Computed values

hybrid DFT (HSE06) gives MgYIr$_2$Ga$_2$ (P-3m1) (+1% biaxial strain in the (0001) plane) a calculated band gap of 0.00 eV. hybrid DFT (HSE06) predicts that Ba$_2$HgO$_2$Br$_2$ (C2/m) has a calculated band gap of 4.93 eV. HSE12s+SOC gives LuZr$_3$Al$_8$ (P3m1) a calculated band gap of 0.00 eV. hybrid DFT (HSE06) gives AgHg$_2$InTe$_2$Se$_2$ (Fmm2) a calculated band gap of 0.40 eV. hybrid DFT (HSE06) predicts that CsTaF$_6$ (Fm-3m) has a calculated band gap of 8.72 eV. rSCAN gives SrAuSi3 (I4mm) a calculated band gap of 0.00 eV. Experimentally, it has a band gap of 0 eV (BaNiSn3 type, a metal, no gap). optB86b-vdW gives antifluorite Ca$_2$Sn a calculated band gap of 0.64 eV. In experiments on Ca2Sn (PbCl2 type, Pnma), the band gap is 0.9 eV. HSE03 gives orthorhombic CuGeO$_3$ (Pmma) (+0.5% biaxial strain in the (001) plane) (remark: not the ground state) a calculated band gap of 3.07 eV. When unstrained CuGeO3 (orthorhombic chain germanate, Pmma) is measured, the band gap is 3.5 eV (optical absorption). HISS predicts that In$_2$BNP$_2$ (Cm) (-2.25% uniaxial strain along [001]) has a calculated band gap of 0.92 eV. hybrid DFT (HSE06) gives TiNi2Si (Fm-3m) a calculated band gap of 0.00 eV. evGW0@r2SCAN gives Na$_2$Ga$_2$O$_2$SSe (Pm) (+1% biaxial strain in the (001) plane) a calculated band gap of 4.52 eV. GLLB-SC gives Ga$_2$AlAs$_3$ (P3m1) (+3.6% biaxial strain in the (0001) plane) a calculated band gap of 0.50 eV.